DFT results

Q: What does DFT-PBE give for SnZrPb2O6 (space group I4mm)?
A: The theoretical smallest direct gap is 2.656 eV.

Q: What does HSE06@PBE give for NaKGeF6 (space group F-43m) (-0.5% biaxial strain in the (001) plane)?
A: The theoretical smallest direct gap is 8.061 eV.

Q: What does HSE06@PBE give for In2BrI (space group Cm) (+1% biaxial strain in the (001) plane)?
A: The theoretical smallest direct gap is 1.046 eV.

Q: What does RPBE give for a 2D sheet of GaS (+1% uniaxial strain in its plane, at right angles to a shortest lattice vector)?
A: The theoretical smallest direct gap is 2.332 eV.

Task: estimate the DFT-HSE06 result for Cu2Na2SeTe (space group P4mm).
Answer: theoretical smallest direct gap 1.256 eV

Task: estimate the rev-vdW-DF2 result for rock-salt CsH (space group Fm-3m).
Answer: theoretical smallest direct gap 2.196 eV
When it is measured, the band gap is 4.4 eV (at zero pressure).

Task: estimate the vdW-DF-C09 result for Sc2Se3 (space group R-3m).
Answer: theoretical smallest direct gap 1.784 eV
In experiments on Sc2Se3 (Fddd), the band gap is 2.13 eV.

Task: estimate the HSE06@PBE result for a sheet of W2Mo2S5Se3 (+2.4% uniaxial strain in its plane, at right angles to a shortest lattice vector).
Answer: theoretical smallest direct gap 1.998 eV

Q: What does DFT-HSE06 give for metacinnabar (HgS) (on the lattice of CdS)?
A: The theoretical smallest direct gap is 0.491 eV.
Experiment gives HgS (F-43m) an optical gap of 0.54 eV (film, absorption edge from transmission and reflection).

Task: estimate the GW (G0W0@LDA) result for ZnSiN2 (space group P3m1).
Answer: theoretical smallest direct gap 2.027 eV

Task: estimate the GW (G0W0@PBE) result for 2H-SnS2.
Answer: theoretical smallest direct gap 2.504 eV
When it is measured, the smallest direct gap is 2.88 eV (CdI2 type, single crystal, forbidden direct transitions, optical absorption).

Task: estimate the DFT (LDA) result for Li2TaNbO6 (space group Fm-3m) (at 2.5 GPa).
Answer: theoretical smallest direct gap 1.944 eV

Task: estimate the RPBE result for ScYN2 (space group P4/mmm) (remark: doubtful: the gap is so narrow that the bands may be crossed or inverted).
Answer: theoretical smallest direct gap 0.128 eV

Q: What does HSE06@PBE give for PbSi4C7 (space group P-6)?
A: The theoretical smallest direct gap is 0.743 eV.

Task: estimate the PBEsol0 result for Sn2Ge2SSe3 (space group Pm) (at 1 GPa).
Answer: theoretical smallest direct gap 1.930 eV

Q: What does DFT-PBEsol give for TiMg2GeO6 (space group R3) (at 15 GPa)?
A: The theoretical smallest direct gap is 3.551 eV.

Q: What does mBJ give for Pb2AgCsI6 (space group P4/mmm)?
A: The theoretical smallest direct gap is 2.359 eV.

Task: estimate the B3PW91 result for SnSSe (space group P2/m) (+2% uniaxial strain along [001]).
Answer: theoretical smallest direct gap 2.004 eV

Task: estimate the HSE06@PBE result for Na2PtO6 (space group R-3).
Answer: theoretical smallest direct gap 3.144 eV

Task: estimate the LAK result for Zr2LaKO6 (space group I-42m) (-1.2% biaxial strain in the (001) plane).
Answer: theoretical smallest direct gap 4.499 eV

Task: estimate the HSE06@PBE result for MgZnO2 (space group I-42d) (+1% biaxial strain in the (100) plane).
Answer: theoretical smallest direct gap 3.758 eV
In the lab, MgZnO2 (alloy, P63mc) shows a band gap of 4.5 eV (film).

Q: What does HSE06@PBE give for orthorhombic NaOH?
A: The theoretical smallest direct gap is 4.579 eV.

Q: What does HSE06@PBE give for AlInN2 (space group P3m1) (-1.5% uniaxial strain along [0001])?
A: The theoretical smallest direct gap is 1.387 eV.
As measured, Al0.5In0.5N (alloy, wurtzite, P63mc) has an optical gap of 2.56 eV (film, sputtered on sapphire, degenerate n-type 10^20-10^21 cm-3, Burstein-Moss shifted).

Q: What does DFT (LDA) give for SnPbS2 (space group P2_1/c) (remark: doubtful: the k-points may have missed a band edge, or a crossing of bands)?
A: The theoretical smallest direct gap is 1.013 eV.

Q: What does GW (G0W0@PBE) give for TiGeN2O (space group Cc) (+1.5% shear strain between [001] and [100])?
A: The theoretical smallest direct gap is 4.481 eV.

Task: estimate the DFT-PBEsol result for a sheet of GaSe (+1.6% biaxial strain in its plane).
Answer: theoretical smallest direct gap 1.845 eV

Task: estimate the PBE0@PBE result for PbRbCsCl6 (space group F-43m).
Answer: theoretical smallest direct gap 3.160 eV

Task: estimate the DFT-PBE result for MgCd3Te4 (space group P3m1) (+1% uniaxial strain along [11-20]).
Answer: theoretical smallest direct gap 0.903 eV

Task: estimate the PBE0@PBE result for Hf3Si3N8 (space group R3) (on the lattice of Hf3Ge3N8).
Answer: theoretical smallest direct gap 3.951 eV

Q: What does DFT-r2SCAN give for NaK5Se3 (space group P-62m)?
A: The theoretical smallest direct gap is 1.611 eV.

Q: What does HSE06@PBE give for Sn5SrBa4O15 (space group P4/mmm)?
A: The theoretical smallest direct gap is 3.122 eV.

Task: estimate the rSCAN result for Ti2ZrPb3O9 (space group P4mm) (+2% biaxial strain in the (001) plane, other dimensions held).
Answer: theoretical smallest direct gap 2.333 eV